SnGe₂C₃(010) (Imm2), H-capped slab of thickness 10.0 Å
functional: PBEsol
electron affinity: 2.44 eV

ordered ZnS₀.₅Se₀.₅(11-20) (R3m), film thickness 7.8 Å
functional: LDA
calculated direct gap Eg,dir: 2.118 eV

TaSTe (R3m), sheet, 1 layer
functional: r2SCAN+rVV10
remark: doubtful
work function φ: 4.99 eV

BC8 tin(110), H-capped slab of thickness 8.4 Å
functional: PBEsol
film thickness t between the outermost non-hydrogen atom centers: 7.992 Å
shortest distance between non-H atoms: 2.786 Å

PbF₂ (lead fluoride), slab model of the (001) surface, ~8 Å thick, outermost Pb replaced by Sn
functional: PBEsol
electron affinity: 2.58 eV

ilmenite lithium niobate
functional: SevenNet-0+D3(BJ) (machine-learned potential)
cell volume per atom: 11.2 Å^3/atom
experiment: volume 11.26 Å³/atom (diffraction)

Ga₃AlIn₂N₆(10-10) (P31m), film thickness 14.8 Å
functional: PBE+D3(BJ)
calculated direct gap Eg,dir: 1.274 eV

Ta₂NbC₂Si(110) (I4mm), film thickness 6.6 Å
functional: r2SCAN+rVV10
work function φ: 4.45 eV

Sb₂Te₃ (antimony telluride) (R-3m), two-dimensional structure, 1-layer
functional: HSE06
E_vac − E_VBM: 5.10 eV

ordered NbBr₃.₅Cl₀.₅ (Cm)
functional: PET-MAD-S 1.6+D3(BJ) (machine-learned potential)
GH: 8.78 GPa
E_Hill: 22.38 GPa
Γ-point frequency of the computational cell's topmost phonon branch: 285.5 cm-1
mixing enthalpy with respect to C2/m NbCl₄ and C2/m NbBr₄: 4.653 meV atom⁻¹

Ni (Fm-3m), Fe substituting for Ni, 1 in 27
functional: PBEsol
near-Fermi-level density of states (DOS, window half-width ≈ 0.4 eV): 1.387 states/eV per atom
spin polarisation near the Fermi level: -64.35 %
maximum spin magnetic moment on a single atom: 2.738 μ_B

HfTiNbN3 (Imm2), neutral Hf vacancy, 30-atom cell, from the pure elements
functional: r²SCAN
remark: doubtful: it includes the strain energy of another functional's geometry
formation energy: 1.88 eV

NbWMo(100) (Fmm2), film thickness 6.3 Å
functional: PBE
work function φ: 3.39 eV

IrCuAl4 (I422), neutral Cu-on-Ir antisite, 24-atom cell
functional: r²SCAN
near-Fermi-level density of states (DOS, window half-width ≈ 0.4 eV): 0.359 states/eV per atom

Li₂MnO₂F(010) (Cc), film thickness 13.1 Å
functional: LDA+U
total magnetic moment per atom: 0.67 μB/atom

Hf2SnSiO8 (I-4m2)
functional: PBE+U+D3(BJ)-ATM
cell volume per atom: 12.1 Å^3/atom